HSE06 gives a germanium dopant on an antimony site (site 3 of 3) in indium gallium antimonide In3Ga2Sb5 (F222) (sublattice concentration 1/15) a substitution energy E_sub of 1.06 eV.
r2SCAN predicts that the magnesium cadmium telluride Mg2Cd3Te5 (C2) has a computed direct gap Eg,dir of 1.897 eV. In experiments on Cd0.6Mg0.4Te (alloy, F-43m), the band gap is 2.35 eV (film, 5 K).
vdW-DF3-opt2 gives InGa4Bi (P6/mmm) (remark: doubtful) a N(E) within ~0.2 eV of EF of 0.327 states/eV per atom.
r2SCAN+rVV10 predicts that Re substituting for Cu in CuBC4N4 (P-43m) (1 in 4) has a net magnetic moment of the simulation cell (spin only) of 2 μB and a highest spin magnetic moment among all atomic sites of 0.486 μB.
rev-vdW-DF2 gives the (1 0 1) surface plane of Y-Ru-Cu compound Y5RuCu4 (P4/mmm) (10.0 Å thick film) a work function φ of 3.61 eV.
LAK predicts that a neutral vacancy on the nitrogen sublattice (next to 2 In, 3 Sc and 1 Y) in yttrium scandium indium nitride YSc4InN6 (Pm) (24-atom simulation cell, with respect to the elemental phases) (remark: doubtful: it includes the strain energy of another functional's geometry) has a formation enthalpy of 3.04 eV.
SevenNet-l3i5+D3(BJ) (machine-learned potential) predicts that the rubidium lithium rhodium bromide Rb2LiRhBr6 (P-3m1) has an elastic constant C44 of 0.98 GPa, a νH of 0.369, an aggregate compressional wave velocity VP of 2.174 km/s, a polycrystalline transverse sound velocity of 0.990 km/s and an elastic Debye temperature θD of 108.3 K.
r2SCAN predicts that a bismuth dopant on a magnesium site in geikielite (magnesium titanium trioxide) (sublattice concentration 1/8) has a cell parameter a of 5.119 angstrom, a c of 14.04 angstrom, a mean dopant–neighbour distance over the 6 closest atoms of 2.303 angstrom and a relative change in mean atomic volume of 3.818 %.
r2SCAN predicts that Mg2Cu4Si2S2SbTe5 (P1) (middle dopant pair) has an E_int of the pair (< 0 for attraction) of -0.079 eV.
PBEsol+DMFT gives Li2TiTeO6 (R3) a largest lasting magnetic moment of any d shell in the paramagnetic regime of 0.000 μB and a largest unscreened (instantaneous) d-shell local moment of 1.153 μB.
LDA predicts that the (110) surface of AuZn2Ga (P4/mmm) (7.4 Å film) has a computed band gap Eg of 0.00 eV.
LDA gives the (1 0 0) surface plane of Ba-Bi compound Ba2Bi (I4/mmm) (7.8 Å thick film) a work function φ of 1.54 eV.
rev-vdW-DF2 predicts that AuGeP2 (I-42d) has a N(E) within ~0.4 eV of EF of 0.432 states/eV per atom.
LDA predicts that Mg4Ag4Zn7Ga (C2) (far pair) has a N(E) within ~0.4 eV of EF of 0.294 states/eV per atom.
HSE06 gives the Zr-Ni compound ZrNi12 (C2/m) a N(E) within ~0.4 eV of EF of 0.325 states/eV per atom, a spin polarisation near the Fermi level of -10.71 % and a highest spin magnetic moment among all atomic sites of 0.838 μB.
TASK gives neutral interstitial bismuth in strontium gold bismuth oxide Sr2AuBiO6 (C2/m) (50 atoms per supercell) a net magnetic moment of the simulation cell (spin only) of 1 μB and a highest spin magnetic moment among all atomic sites of 0.166 μB.
MS2 gives the yttrium scandium nitride YSc4N5 (I4/m) (remark: doubtful: it includes the strain energy of another functional's geometry) an E_f of -1.98 eV per atom.
MGGAC gives a phosphorus dopant on an oxygen site (site 2 of 2) in orthorhombic strontium zirconium trioxide (Pnma) (sublattice concentration 1/24) a net magnetic moment of the simulation cell (spin only) of 1.003 μB and a highest spin magnetic moment among all atomic sites of 0.344 μB.
r2SCAN predicts that the (1 0 0) surface plane of sellaite (magnesium difluoride) (13.9 Å thick film) has a surface energy γ of 0.88 J/m².
r2SCAN+SOC gives a gallium dopant on a silicon site (next to 4 Mo, 2 Si and 4 Ti) in titanium molybdenum silicide Ti4Mo2Si5 (C2/c) (sublattice concentration 1/20) a N(E) within ~0.4 eV of EF of 0.458 states/eV per atom.
BEEF-vdW predicts that a silver dopant on a ruthenium site in magnesium lanthanum ruthenium germanide MgLaRu2Ge2 (P4mm) (sublattice concentration 1/8) has a N(E) within ~0.4 eV of EF of 0.523 states/eV per atom.
PBEsol predicts that a zinc dopant on a copper site in strontium gold copper silicide SrAuCuSi2 (I-4m2) (sublattice concentration 1/5) has a N(E) within ~0.4 eV of EF of 0.301 states/eV per atom.
HSE06 gives the (10-10) surface plane of titanium palladium silicide TiPdSi (P-62m) (14.7 Å thick film) (remark: doubtful: it includes the strain energy of another functional's geometry) a surface energy γ of 2.14 J/m².
HSE06 predicts that the tantalum molybdenum nitride TaMoN (Cm) has a computed band gap Eg of 0.00 eV.
PBEsol gives the (1 1 0) surface plane of Ti-Co-Cu compound Ti5Co4Cu (P4/mmm) (4.1 Å thick film) a net spin moment of 0.00 Bohr magnetons per atom.
mBEEF predicts that a neutral palladium antisite on the lithium site (next to 4 Li and 4 Pd) in lithium palladium antimonide Li2PdSb (F-43m) (32 atoms per supercell) has a N(E) within ~0.4 eV of EF of 0.320 states/eV per atom.
GFN1-xTB (tight binding) predicts that Cu4ICl3 (P-43m) has an aggregate compressional wave velocity VP of 4.146 km/s, a polycrystalline transverse sound velocity of 1.787 km/s and an elastic Debye temperature θD of 211.7 K.
MACE-MPA-0 (machine-learned potential) predicts that an indium dopant on a silicon site in Ta5B2Si (Fmmm) (sublattice concentration 1/4) has a substitution energy E_sub of 3.85 eV.
PBEsol gives the (10-10) surface plane of InSbSe2 (R-3m) (12.0 Å thick film) an average nearest-neighbour interatomic distance of 2.777 angstrom, a slab thickness between the outermost nuclei of 11.30 angstrom and a shortest nearest-neighbor distance of 2.602 angstrom.
r2SCAN predicts that the Pt-In compound Pt3In (C2/m) has a N(E) within ~0.4 eV of EF of 0.589 states/eV per atom.
PBEsol predicts that the (1 0 0) surface plane of Cr-Pd compound Cr3Pd7 (C2/m) (13.5 Å thick film) (remark: not the ground state) has a work function φ of 4.40 eV.
r2SCAN+SOC gives a neutral vacancy on the iridium sublattice in calcium iridium copper nitride Ca2IrCuN (P4/mmm) (30 atoms per supercell) a N(E) within ~0.4 eV of EF of 0.363 states/eV per atom.